DFT results

DFT-PBE gives orthorhombic ordered TiSi0.5Ge0.5 in No. 47 (-2.4% biaxial strain in the (100) plane) a lattice parameter along the a axis of 3.751 Å, a unit-cell edge length b of 3.700 Å, a unit cell dimension c of 4.340 Å, a ρ_calc of 5.416 g/cc, an average nearest-neighbor distance ⟨d_NN⟩ of 2.634 Å and a min. Si–1NN distance of 2.634 Å.

r²SCAN+D3(BJ) predicts that CrO3 in Ama2 (+2% uniaxial strain along [100]) has a lattice parameter along the a axis of 5.837 Å, a unit cell dimension c of 4.679 Å, a ρ_calc of 2.955 g/cc, a first-shell Cr bond distance (max.) of 1.756 Å and a mean lateral strain ε_lat of -0.551 %. Experiment gives CrO3 (oC16, Ama2) a = 5.74 Å (on the paper's own axes). Experiment gives unstrained CrO3 (orthorhombic, Ama2) a density of 2.82 g/cm³ (X-ray).

DFT-PBE gives tetragonal LaSbTe in No. 129 (+0.8% biaxial strain in the (110) plane) a lattice parameter along the a axis of 4.435 Å, a unit cell dimension c of 9.719 Å, a ρ_calc of 6.745 g/cc, an average nearest-neighbor distance ⟨d_NN⟩ of 3.208 Å, a min. Te–1NN distance of 3.252 Å and a first-shell Te bond distance (max.) of 3.413 Å. When unstrained LaSbTe (P4/nmm) is measured, a = 4.44 Å.

DFT-PBEsol gives spinel MgIn2O4 in Fd-3m (at 10 GPa) a lattice parameter along the a axis of 8.772 Å, a ρ_calc of 6.257 g/cc and an average nearest-neighbor distance ⟨d_NN⟩ of 2.022 Å. In the lab, MgIn2O4 (spinel, Fd-3m) at ambient pressure shows a = 8.81 Å.

DFT-PBEsol predicts that tetragonal strontium titanium oxide (SrTiO3) in No. 99 (-0.8% biaxial strain in the (001) plane) has a lattice parameter along the a axis of 3.858 Å, a unit cell dimension c of 3.935 Å, a ρ_calc of 5.204 g/cc, an average nearest-neighbor distance ⟨d_NN⟩ of 2.055 Å, a min. Sr–1NN distance of 2.683 Å and a first-shell Sr bond distance (max.) of 2.829 Å. Experimentally, unstrained SrTiO3 (perovskite, cubic, Pm-3m) has a density of 5.116 g/cm³ (298 K, X-ray).

DFT-PBE predicts that rhombohedral AgFeC2O6 in No. 148 (-2% uniaxial strain along [0001]) (remark: not the ground state) has a lattice parameter along the a axis of 4.862 Å, a unit cell dimension c of 16.33 Å, a ρ_calc of 4.227 g/cc, an average nearest-neighbor distance ⟨d_NN⟩ of 1.489 Å, a min. Fe–1NN distance of 2.048 Å and a first-shell Fe bond distance (max.) of 2.048 Å.

DFT-PBEsol gives an isolated sheet of niobium tungsten sulfide (NbW2S6) a lattice parameter along the a axis of 3.211 Å, a unit-cell edge length b of 16.69 Å, an average nearest-neighbor distance ⟨d_NN⟩ of 2.404 Å, a thickness d from the bottommost to the topmost atom of 3.129 Å, a min. W–1NN distance of 2.396 Å and a first-shell W bond distance (max.) of 2.406 Å.

PBE+U predicts that orthorhombic YNiBO4 in No. 62 has a lattice parameter along the a axis of 9.745 Å, a unit-cell edge length b of 3.490 Å and a unit cell dimension c of 9.553 Å.

DFT-r2SCAN gives Zn4InScO7 in P63/mmc (+1% biaxial strain in the (0001) plane) a lattice parameter along the a axis of 3.382 Å, a unit cell dimension c of 32.96 Å, a ρ_calc of 5.423 g/cc, an average nearest-neighbor distance ⟨d_NN⟩ of 1.991 Å, a min. Zn–1NN distance of 1.957 Å and a first-shell Zn bond distance (max.) of 2.040 Å.

PBE+D3(BJ) gives trigonal MoVSSe3 in No. 156 (-1% biaxial strain in the (0001) plane) a lattice parameter along the a axis of 3.216 Å, a unit cell dimension c of 12.39 Å, a ρ_calc of 6.223 g/cc, an average nearest-neighbor distance ⟨d_NN⟩ of 2.450 Å, a min. V–1NN distance of 2.333 Å and a first-shell V bond distance (max.) of 2.488 Å.

PBE+U gives hexagonal cesium iron fluoride (Cs3Fe2F9) in No. 194 a lattice parameter along the a axis of 6.445 Å and a unit cell dimension c of 15.30 Å. As measured, it has a = 6.345, c = 14.82 Å (Cs3Fe2F9 type).

DFT-PBE predicts that monoclinic ordered NiGe0.5Si0.5 in No. 11 has a lattice parameter along the a axis of 5.292 Å, a unit-cell edge length b of 3.405 Å, a unit cell dimension c of 5.765 Å, a ρ_calc of 6.973 g/cc, an average nearest-neighbor distance ⟨d_NN⟩ of 2.316 Å and a cell angle beta (conventional cell) of 90.06 degrees.

DFT-PBE gives monoclinic hafnium molybdenum nitride (HfMo3N4) in No. 10 a lattice parameter along the a axis of 5.002 Å, a unit-cell edge length b of 2.927 Å, a unit cell dimension c of 5.747 Å, a ρ_calc of 10.31 g/cc, an average nearest-neighbor distance ⟨d_NN⟩ of 2.195 Å and a cell angle beta (conventional cell) of 90.20 degrees.

DFT-PBE predicts that MgZnO2 in P3m1 has a lattice parameter along the a axis of 3.298 Å, a unit cell dimension c of 15.64 Å, a ρ_calc of 4.113 g/cc, an average nearest-neighbor distance ⟨d_NN⟩ of 1.996 Å, a min. Zn–1NN distance of 2.002 Å and a first-shell Zn bond distance (max.) of 2.020 Å.

DFT-PBE predicts that monoclinic ordered GeS0.2Se0.2Te0.6 in No. 8 (+2% uniaxial strain along [010]) has a lattice parameter along the a axis of 7.493 Å, a unit-cell edge length b of 4.183 Å, a unit cell dimension c of 16.65 Å, a ρ_calc of 5.499 g/cc, an average nearest-neighbor distance ⟨d_NN⟩ of 2.683 Å and a min. Se–1NN distance of 2.633 Å.

DFT-PBE gives monoclinic SnGeSi4O12 in No. 5 (+1% biaxial strain in the (001) plane) a lattice parameter along the a axis of 14.56 Å, a unit-cell edge length b of 5.030 Å, a unit cell dimension c of 9.152 Å, a ρ_calc of 3.153 g/cc, an average nearest-neighbor distance ⟨d_NN⟩ of 1.657 Å and a min. Si–1NN distance of 1.625 Å.

DFT-r2SCAN gives orthorhombic intermetallic Ag6InSn in No. 25 (+1% biaxial strain in the (100) plane) a lattice parameter along the a axis of 2.991 Å, a unit-cell edge length b of 9.588 Å, a unit cell dimension c of 5.408 Å, a ρ_calc of 9.430 g/cc, an average nearest-neighbor distance ⟨d_NN⟩ of 2.908 Å and a min. Ag–1NN distance of 2.869 Å.

DFT-PBEsol gives Li2BiNbO6 in R3 a lattice parameter along the a axis of 5.221 Å, a unit cell dimension c of 14.01 Å, a ρ_calc of 6.202 g/cc and an average nearest-neighbor distance ⟨d_NN⟩ of 1.970 Å.

PBE+U gives orthorhombic europium zinc silicide (Eu2Zn3Si) in No. 26 a lattice parameter along the a axis of 4.552 Å, a unit-cell edge length b of 7.806 Å and a unit cell dimension c of 7.547 Å.

rev-vdW-DF2 gives rhombohedral Ge2BiSb3Te8 in No. 160 (+0.75% biaxial strain in the (0001) plane) a lattice parameter along the a axis of 4.333 Å, a unit cell dimension c of 81.97 Å, a ρ_calc of 6.505 g/cc, an average nearest-neighbor distance ⟨d_NN⟩ of 3.015 Å, a min. Te–1NN distance of 2.867 Å and a first-shell Te bond distance (max.) of 3.273 Å.

DFT-PBE gives cubic hafnium tantalum carbide (HfTa3C4) in No. 221 (+3% biaxial strain in the (111) plane) a lattice parameter along the a axis of 4.575 Å, a ρ_calc of 13.36 g/cc, an average nearest-neighbor distance ⟨d_NN⟩ of 2.288 Å, a min. Hf–1NN distance of 2.288 Å, a first-shell Hf bond distance (max.) of 2.288 Å and a perpendicular strain ε_⊥ along the (111) normal of -1.951 %.

DFT-PBEsol gives rhombohedral ordered Sn0.25Si0.75 in No. 160 a lattice parameter along the a axis of 4.035 Å, a unit cell dimension c of 19.86 Å, a ρ_calc of 3.612 g/cc, an average nearest-neighbor distance ⟨d_NN⟩ of 2.411 Å, a min. Si–1NN distance of 2.343 Å and a first-shell Si bond distance (max.) of 2.594 Å.

DFT-r2SCAN predicts that monoclinic yttrium scandium aluminum nitride (YScAlN3) in No. 8 has a lattice parameter along the a axis of 16.50 Å, a unit-cell edge length b of 3.185 Å, a unit cell dimension c of 5.529 Å, a ρ_calc of 4.897 g/cc, an average nearest-neighbor distance ⟨d_NN⟩ of 2.191 Å and a cell angle beta (conventional cell) of 108.8 degrees.

DFT-PBEsol predicts that orthorhombic aluminum niobium oxide (AlNbO4) in No. 30 (-1.5% biaxial strain in the (100) plane) has a lattice parameter along the a axis of 4.874 Å, a unit-cell edge length b of 4.534 Å, a unit cell dimension c of 5.367 Å, a ρ_calc of 5.149 g/cc, an average nearest-neighbor distance ⟨d_NN⟩ of 1.877 Å and a min. Al–1NN distance of 1.843 Å.

DFT-PBEsol predicts that HfPtSi in Pnma (+1.5% biaxial strain in the (001) plane) has a lattice parameter along the a axis of 6.629 Å, a unit-cell edge length b of 3.924 Å, a unit cell dimension c of 7.423 Å, a ρ_calc of 13.82 g/cc, an average nearest-neighbor distance ⟨d_NN⟩ of 2.549 Å and a min. Pt–1NN distance of 2.459 Å. Experimentally, HfPtSi (Pnma) has a = 6.549, b = 3.883, c = 7.506 Å (diffraction, on the paper's own axes).

DFT-PBEsol gives tetragonal MoGeSi in No. 107 (-1% biaxial strain in the (001) plane) a lattice parameter along the a axis of 3.213 Å, a unit cell dimension c of 8.049 Å, a ρ_calc of 7.859 g/cc, an average nearest-neighbor distance ⟨d_NN⟩ of 2.612 Å, a min. Si–1NN distance of 2.604 Å and a first-shell Si bond distance (max.) of 2.752 Å.

DFT-PBE predicts that tetragonal GeHf5N8 in No. 82 has a lattice parameter along the a axis of 7.568 Å, a unit cell dimension c of 7.251 Å, a ρ_calc of 8.613 g/cc, an average nearest-neighbor distance ⟨d_NN⟩ of 1.991 Å, a min. Hf–1NN distance of 2.039 Å and a first-shell Hf bond distance (max.) of 2.115 Å.

DFT-PBE predicts that tetragonal MgSnSeTe in No. 123 (-1.5% uniaxial strain along [110]) has a lattice parameter along the a axis of 4.201 Å, a unit cell dimension c of 6.116 Å, a ρ_calc of 5.378 g/cc, an average nearest-neighbor distance ⟨d_NN⟩ of 2.943 Å, a min. Mg–1NN distance of 2.943 Å and a first-shell Mg bond distance (max.) of 3.058 Å.

DFT-PBE gives Ti3MoRuCo in P4mm (-1% biaxial strain in the (001) plane) a lattice parameter along the a axis of 3.047 Å, a unit cell dimension c of 9.293 Å, a ρ_calc of 7.690 g/cc, an average nearest-neighbor distance ⟨d_NN⟩ of 2.637 Å, a min. Mo–1NN distance of 2.676 Å and a first-shell Mo bond distance (max.) of 2.699 Å.

PBE+D3(BJ) predicts that NbReS2Se2 in R3m (+1% biaxial strain in the (0001) plane) has a lattice parameter along the a axis of 3.351 Å, a unit cell dimension c of 34.94 Å, a ρ_calc of 7.347 g/cc, an average nearest-neighbor distance ⟨d_NN⟩ of 2.473 Å, a min. S–1NN distance of 2.400 Å and a first-shell S bond distance (max.) of 2.463 Å.

DFT-PBE gives orthorhombic zirconium hafnium tantalum germanide (Zr2HfTaGe4) in No. 47 (-1% biaxial strain in the (010) plane) a lattice parameter along the a axis of 3.857 Å, a unit-cell edge length b of 5.013 Å, a unit cell dimension c of 7.605 Å, a ρ_calc of 9.402 g/cc, an average nearest-neighbor distance ⟨d_NN⟩ of 2.700 Å and a min. Zr–1NN distance of 2.702 Å.

DFT-PBE gives monoclinic intermetallic Ni3Ga2Sn2 in No. 8 a lattice parameter along the a axis of 11.87 Å, a unit-cell edge length b of 3.979 Å, a unit cell dimension c of 5.079 Å, a ρ_calc of 7.960 g/cc, an average nearest-neighbor distance ⟨d_NN⟩ of 2.507 Å and a cell angle beta (conventional cell) of 105.9 degrees.